Formula & Symmetry & Case & Functional & Result & measured \\
\hline
TiVN$_{2}$ & I4$_{1}$/amd & - & PBEsol+DMFT at 600 K with a fixed double counting & DMFT magnetic-ion character of the band-edge states (lesser of the two edge values, 0 if there is no gap or a broad band defines it) 0.00 % & - \\
Bi2Te3 & Immm & - & r2SCAN+rVV10 & K$_{0}$ 29 GPa & Bi2Te3 (R-3m): bulk modulus 37.4 GPa (at room temperature) \\
LiMn$_{2}$Pd$_{3}$ & C2/m & - & r2SCAN & largest local moment 4.14 μ_B; μ$_{0M}$ 0.00 T; unsigned degree of spin polarisation at E$_{F}$ 0.00 %; FM stabilisation energy against the most favourable competing order -75 meV per magnetic atom & - \\
LaBiSbO$_{6}$ & P2$_{1}$/c & - & r2SCAN+rVV10 & formation energy per atom -2.15 eV/atom & - \\
CuNbCO$_{5}$ & P$\bar{1}$ & - & r2SCAN+rVV10 & formation energy per atom -1.85 eV/atom & - \\
GeIr$_{2}$O$_{7}$ & P2$_{1}$/c & - & r2SCAN+rVV10 & formation energy per atom -1.08 eV/atom & - \\
Ag$_{2}$CdO$_{4}$ & I4$_{1}$/a & gap: HSE06, wavelength: 589, thickness: 500 & r2SCAN & calculated Kane energy at the minimum direct band gap 0.00 eV & - \\
ScNb$_{3}$Fe$_{8}$ & R3m & - & r2SCAN & elastic shear modulus 93 GPa; tensile modulus 232 GPa & - \\
LiSiBO$_{4}$ & Pc & (10$\bar{2}$) surface plane & r2SCAN & E$_{surf}$ 1.13 J/m2 & - \\
Y$_{2}$Cu$_{2}$O$_{5}$ & Pbam & - & r2SCAN+U & formation energy per atom -2.43 eV/atom & Y2Cu2O5 (Pna21): formation enthalpy -2210 kJ/mol (powder, 298.15 K) \\
Y$_{3}$RuO$_{7}$ & C222$_{1}$ & - & r2SCAN & formation energy per atom -3.05 eV/atom & - \\
tetragonal Zr$_{2}$Fe & - & - & r2SCAN & theoretical density 6.94 g/cm³; decomposition energy (negative if stable) 112 meV per atom; atomization energy per atom 5.34 eV/atom; electronic DOS g(E$_{F}$) 1.25 per eV per atom & - \\
MnMoN & P4/nmm & - & r2SCAN & K$_{0}$ 205 GPa & - \\
Cs$_{2}$BeO$_{2}$ & I4/mmm & - & r2SCAN & formation energy per atom -1.86 eV/atom & - \\
La$_{3}$AuO$_{6}$ & P$\bar{1}$ & nonmagnetic calculation & r2SCAN & formation energy per atom -2.84 eV/atom & - \\
Y$_{2}$FeNi$_{9}$ & Immm & - & r2SCAN & largest local moment 2.96 μ_B; μ$_{0M}$ 0.44 T; unsigned degree of spin polarisation at E$_{F}$ 53 %; FM stabilisation energy against the most favourable competing order 29 meV per magnetic atom & - \\